DFT (r2SCAN) predicts that a (110) slab of cubic cupric selenide (#216) (3.8 Å thick film) has a work function of 5.83 eV.
DFT (PBE) gives the (11-20) surface of PbSi2 (P3m1) (6.3 Å film) a work function of 4.58 eV.
hybrid DFT (HSE06) predicts that a (001) slab of alpha-strontium disilicide (8.1 Å thick film) has a work function of 3.82 eV.
optB88-vdW predicts that a 2D sheet of monoclinic ScNbS4 (#10) (1 layer thick) has a work function of 6.19 eV.
r2SCAN+rVV10 predicts that a 2D sheet of orthorhombic tungsten(IV) telluride (#31) (2-layer slab) has a work function of 4.55 eV. Experiment gives WTe2 (Pmn21) a work function of 4.9 eV ((001) face, laser ARPES).
DFT (PBE) gives a (11-20) slab of hexagonal ordered Hf0.5Zr0.5 (#187) (4.8 Å thick film) a work function of 3.30 eV.
DFT (PBEsol) predicts that a (11-20) slab of rhombohedral ordered Ga0.5Al0.5N (#166) (5.8 Å thick film) has a work function of 4.75 eV.
DFT (PBE) gives the (100) surface of TiSi (Cmmm) (3.6 Å film) a work function of 3.69 eV.
DFT (PBEsol) predicts that a 2D sheet of Ge3Bi3Sb2AsSe12 (remark: doubtful) has a work function of 4.92 eV.
DFT (PBE) predicts that a (001) slab of η-AuSn4 (#68) (9.8 Å thick film) has a work function of 4.30 eV.
rev-vdW-DF2 gives the (110) surface of Nb2Mo3 (I4/mmm) (9.0 Å film) a work function of 4.65 eV.
DFT (LDA) gives a (10-10) slab of C14 Laves phase NbFe2 (#194) (8.1 Å thick film) a work function of 4.06 eV.
DFT (PBEsol) predicts that a (110) slab of Heusler LiAg2Sn (#225) (9.3 Å thick film) has a work function of 4.19 eV.
DFT (PBEsol) gives a (10-10) slab of trigonal MnNbP2 (#164) (5.6 Å thick film) a work function of 4.93 eV.
DFT (PBE) predicts that the (110) surface of Co (Fm-3m) (3.7 Å film) has a work function of 4.34 eV. In experiments on Co (fcc, Fm-3m), the work function is 5 eV.
DFT (PBE) gives the (010) surface of marcasite-type FeSe2 (Pnnm) (11.6 Å film) (remark: doubtful) a work function of 4.92 eV.
PBE+D3(BJ) predicts that a sheet of TaMoS4 (Pm) (2 layers) has a work function of 5.96 eV.
DFT (LDA) predicts that the (11-20) surface of CoAl2 (P-3m1) (5.5 Å film) (remark: doubtful) has a work function of 4.41 eV.
DFT (PBEsol) gives a (100) slab of orthorhombic PdPtGe2 (#31) (3.6 Å thick film) a work function of 4.92 eV.
DFT (r2SCAN) predicts that a (100) slab of tetragonal In3NAs2 (#119) (6.1 Å thick film) has a work function of 4.71 eV.
DFT (PBE) predicts that a (11-20) slab of rhombohedral ordered PbS0.5Se0.5 (#166) (6.5 Å thick film) has a work function of 4.35 eV.
AM05 gives the (010) surface of VMoH (Cm) (7.9 Å film) a work function of 3.51 eV.
optB86b-vdW gives the (110) surface of Ta2NbIr (Fm-3m) (9.0 Å film) a work function of 4.78 eV.
DFT (PBE) predicts that the (110) surface of B2 CoFe (Pm-3m) (6.0 Å film) has a work function of 4.83 eV.